## alpha-PbO (space group P4/nmm, #129), 2D sheet, 2-layer-thick film
rev-vdW-DF2 results
valence band maximum below the vacuum level: 4.52 eV

## CdP2 (space group I4122, #98)
r2SCAN meta-GGA results
D_calc: 4.303 g/cm^3
⟨d_NN⟩: 2.345 Å
unit-cell edge length a: 7.750 Å
c: 4.481 Å
average distance d_avg from P to the 4 nearest atoms: 2.417 Å
experimental value: a = 7.683, c = 4.46 Å (X-ray diffraction); CdP2 (tetragonal): density 4.19 g/cm³

## ZrTi3N4Cl4 (space group Cmm2), sheet, 2 layers
PET-OMat-S+D3(BJ) (machine-learned potential) results
energy of cleavage: 0.27 J/m2

## Li6CdBr8 (space group Fm-3m)
r2SCAN+D3(BJ) results
m_e*: 0.39 mₑ

## Pb2SSe (space group R-3m, #166), (11-20) surface plane, 8.6 Å thick film
r2SCAN meta-GGA results
remark: doubtful: it includes the strain energy of another functional's geometry
E_surf: 0.29 J/m2

## WSSe (space group R3m, #160), 2D sheet, 2-layer-thick film
HSE06 hybrid DFT results
remark: doubtful
valence band maximum below the vacuum level: 6.03 eV

## InGaAlAs3 (space group Imm2, #44), (100) surface plane, 4.1 Å thick film
DFT (PBEsol) results
valence band maximum below the vacuum level: 5.18 eV

## AlRhTa2O8 (space group Imm2, #44)
DFT (PBEsol) results
D_calc: 8.019 g/cm^3
⟨d_NN⟩: 1.933 Å
unit-cell edge length a: 6.549 Å
cell length b: 6.610 Å
c: 5.929 Å
average distance d_avg from Rh to the 6 nearest atoms: 2.025 Å